DFT results

DFT (PBE) gives tetragonal HfSiSe$_4$ in I4$_1$/amd, No. 141 (remark: doubtful: it includes the strain energy of another functional's geometry) a heat of formation of -0.70 eV per atom.
DFT (PBEsol) predicts that rhombohedral AlH$_3$ in R-3c, No. 167 (at 15 GPa) has a volume change of -20.65 %.
DFT (r2SCAN) gives tetragonal SnGe$_4$C in I-4m2, No. 119 a V/N of 20.6 Å3/atom.
DFT (PBE) gives tetragonal GaAgS$_2$ in I-42d, No. 122 (on the lattice of AgGaSe2) a hole effective mass m$_h$* harmonically averaged over directions of 0.299 m0.
DFT (PBEsol) gives orthorhombic CaI$_2$ in Pnnm, No. 58 a bulk elastic modulus of 18 GPa.
PBE+D3(BJ) predicts that hexagonal ZnS in P6$_3$/mmc, No. 194 has a calculated E$_g$ of 0.37 eV. As measured, ZnS (sphalerite, F-43m) has a band gap of 3.6 eV.
DFT (r2SCAN) gives hexagonal Nb$_2$MoN$_3$ in P-6m2, No. 187 a ρλ product along [001] of 16.62 10⁻¹⁶ Ω m².
DFT (PBEsol) predicts that tetragonal GaInCu$_2$Te$_4$ in I-4, No. 82 has a bulk elastic modulus of 53 GPa.
optB88-vdW gives monoclinic Mg$_3$Sb$_2$ in C2/m, No. 12 a V/N of 26.9 Å3/atom. In the lab, Mg3Sb2 (P-3m1) shows a volume of 26.18 Å³/atom (diffraction).
DFT (r2SCAN) gives B32 AlLi (at 10 GPa) a D(E) averaged from about 0.2 eV below to about 0.2 eV above E$_F$ of 0.123 states/eV per atom and a direction-averaged ρλ of 38.93 10⁻¹⁶ Ω m².
DFT (PBEsol) predicts that trigonal GaInScN$_3$ in P3m1, No. 156 has a V/N of 11.0 Å3/atom.
DFT (PBEsol) gives trigonal AlScN$_2$ in P3m1, No. 156 a lowest zone-center optical phonon frequency (negative if imaginary) of 207.2 cm⁻¹, a mean κ$_{lat}$ (T = 300 K) of 68.30 W/(m·K), a κ$_{lat}$ ⊥ c at 300 K of 73.85 W/(m·K), a c-axis component of the lattice thermal conductivity tensor at 300 K of 57.19 W/(m·K) and a direction-averaged lattice contribution to the thermal conductivity at 300 K with every element isotopically pure of 68.33 W/(m·K).